According to MACE-MPA-0 (machine-learned potential), TaSiC2 in P63mc has an elastic constant C44 of 39.09 GPa.
According to PET-OMAD-S (machine-learned potential), Cs4TlIn3I8 in P-3m1 has an elastic constant C44 of 9.59 GPa, a highest zone-centre vibration of the computed cell of 75.00 cm⁻¹, an energy of mixing from CsTlI2 and CsInI2 in the P-3m1 structure of -0.234 meV/atom, a Poisson's ratio (Hill average) of 0.347, a longitudinal speed of sound in a polycrystal of 1.981 km/s and a transverse speed of sound in a polycrystal of 0.959 km/s.
According to PET-MAD-S 1.6 (machine-learned potential), ordered In0.25Ga0.75As0.5Sb0.5 in P3m1, no. 156 has an elastic constant C44 of 24.71 GPa and a highest zone-centre vibration of the computed cell of 251.9 cm⁻¹.
At the SevenNet-0 (machine-learned potential) level, NaLiTaNbO6 in R3 shows an elastic constant C44 of 41.12 GPa, a highest zone-centre vibration of the computed cell of 888.5 cm⁻¹, an energy of mixing from NaLiNb2O6 and NaLiTa2O6 in the R3 structure of 1.882 meV/atom, a Poisson's ratio (Hill average) of 0.272, a longitudinal speed of sound in a polycrystal of 5.314 km/s and a transverse speed of sound in a polycrystal of 2.976 km/s.
At the DFT-PBE level, CdCs2F4 in I4/mmm, no. 139 shows an elastic constant C44 of 9.48 GPa, a Poisson's ratio (Hill average) of 0.314, a longitudinal speed of sound in a polycrystal of 3.198 km/s, a transverse speed of sound in a polycrystal of 1.664 km/s and an elastic Debye temperature of 196.9 K.
According to PET-OMat-S (machine-learned potential), Al2WHf3C2 in P3m1, no. 156 has an elastic constant C44 of 115.1 GPa and a Poisson's ratio (Hill average) of 0.219.
According to MACE-MPA-0 (machine-learned potential), YLu3Hf8Zr4 in P-6m2 has an elastic constant C44 of 39.17 GPa, a highest zone-centre vibration of the computed cell of 116.5 cm⁻¹, an energy of mixing from LuHf2Zr and YHf2Zr in the P-6m2 structure of 0.454 meV/atom, a Poisson's ratio (Hill average) of 0.282, a longitudinal speed of sound in a polycrystal of 3.566 km/s and a transverse speed of sound in a polycrystal of 1.965 km/s.
According to SevenNet-l3i5 (machine-learned potential), HfSiC2 in R3m, no. 160 (remark: doubtful: the cell is unstable against strain in DFT) has an elastic constant C44 of 35.90 GPa, a Poisson's ratio (Hill average) of 0.339, a longitudinal speed of sound in a polycrystal of 5.909 km/s, a transverse speed of sound in a polycrystal of 2.915 km/s and an elastic Debye temperature of 408.4 K.
According to rigid-ion Morse (force field), zinc zirconate in R3c, no. 161 has an elastic constant C44 of 111.4 GPa, a Poisson's ratio (Hill average) of 0.268, a longitudinal speed of sound in a polycrystal of 7.279 km/s, a transverse speed of sound in a polycrystal of 4.097 km/s and an elastic Debye temperature of 600.6 K.
At the DFT-PBE level, Ruddlesden–Popper cesium tetrachlorocadmate in I4/mmm, no. 139 shows an elastic constant C44 of 4.87 GPa, a Poisson's ratio (Hill average) of 0.309, a longitudinal speed of sound in a polycrystal of 2.747 km/s, a transverse speed of sound in a polycrystal of 1.444 km/s and an elastic Debye temperature of 146.4 K.
According to DFT-PBEsol, ordered InP0.5Sb0.5 in R3m, no. 160 has an elastic constant C44 of 21.27 GPa.
At the SevenNet-l3i5 (machine-learned potential) level, hexagonal tungsten trioxide in P6/mmm, no. 191 shows an elastic constant C44 of 51.74 GPa.
At the DFT-PBEsol level, L12 Ni3Fe shows an elastic constant C44 of 154.2 GPa, a largest spin moment on one atom of 2.825 μB, a Poisson's ratio (Hill average) of 0.287, a longitudinal speed of sound in a polycrystal of 6.462 km/s, a transverse speed of sound in a polycrystal of 3.531 km/s and an elastic Debye temperature of 533.6 K. Measurements on it find a C44 of 124 GPa (298 K) and an ordered moment of 2.97 μB (for Fe, neutron diffraction). Measurements on Ni3Fe (phase not stated) find a Debye temperature of 400 K (calorimetric, approximate value, specific heat).
According to SevenNet-0 (machine-learned potential), CdPbSeTe in R3m, no. 160 has an elastic constant C44 of 18.71 GPa, a Poisson's ratio (Hill average) of 0.349, a longitudinal speed of sound in a polycrystal of 2.921 km/s, a transverse speed of sound in a polycrystal of 1.406 km/s and an elastic Debye temperature of 153.0 K.
According to PET-OMAD-S (machine-learned potential), MoTiN in I-4m2, no. 119 has an elastic constant C44 of 90.47 GPa, a Poisson's ratio (Hill average) of 0.294, a longitudinal speed of sound in a polycrystal of 6.953 km/s, a transverse speed of sound in a polycrystal of 3.758 km/s and an elastic Debye temperature of 550.5 K.
According to PBE+D3(BJ), ordered Bi2Te1.5Se1.5 in R-3m, no. 166 has an elastic constant C44 of 30.88 GPa and a Poisson's ratio (Hill average) of 0.251.
At the SevenNet-0 (machine-learned potential) level, NaLiTa2O6 in R3 shows an elastic constant C44 of 17.22 GPa, a highest zone-centre vibration of the computed cell of 761.2 cm⁻¹, a Poisson's ratio (Hill average) of 0.305, a longitudinal speed of sound in a polycrystal of 4.136 km/s, a transverse speed of sound in a polycrystal of 2.192 km/s and an elastic Debye temperature of 314.8 K.
According to PET-MAD-S 1.6 (machine-learned potential), Hf2TiC3 in P-3m1 has an elastic constant C44 of 185.1 GPa, a Poisson's ratio (Hill average) of 0.185, a longitudinal speed of sound in a polycrystal of 6.642 km/s, a transverse speed of sound in a polycrystal of 4.128 km/s and an elastic Debye temperature of 595.9 K.
According to PET-MAD-S 1.6 (machine-learned potential), BeGeAs2 in R3m, no. 160 has an elastic constant C44 of 44.15 GPa.
At the Stillinger-Weber (force field) level, ordered CdS0.5Te0.375Se0.125 in P3m1, no. 156 shows an elastic constant C44 of 27.40 GPa, a highest zone-centre vibration of the computed cell of 351.4 cm⁻¹, an energy of mixing from Cd2SSe and Cd2STe in the P3m1 structure of 1.825 meV/atom, a Poisson's ratio (Hill average) of 0.265, a longitudinal speed of sound in a polycrystal of 4.051 km/s and a transverse speed of sound in a polycrystal of 2.290 km/s.
According to DFT-PBEsol, ordered In0.5Ga0.5N in P3m1, no. 156 has an elastic constant C44 of 59.84 GPa.
At the CHGNet 0.3.0 (machine-learned potential) level, NiHfO3 in R-3 shows an elastic constant C44 of 50.29 GPa, a highest zone-centre vibration of the computed cell of 608.8 cm⁻¹, a Poisson's ratio (Hill average) of 0.329, a longitudinal speed of sound in a polycrystal of 5.009 km/s, a transverse speed of sound in a polycrystal of 2.529 km/s and an elastic Debye temperature of 373.8 K.
At the DFT-r2SCAN level, Sc2InN3 in I4/mmm shows an elastic constant C44 of 150.0 GPa.
At the MACE-MPA-0 (machine-learned potential) level, NiAuLi2O4 in I-4m2, no. 119 shows an elastic constant C44 of 69.01 GPa, a Poisson's ratio (Hill average) of 0.272, a longitudinal speed of sound in a polycrystal of 5.276 km/s, a transverse speed of sound in a polycrystal of 2.954 km/s and an elastic Debye temperature of 456.5 K.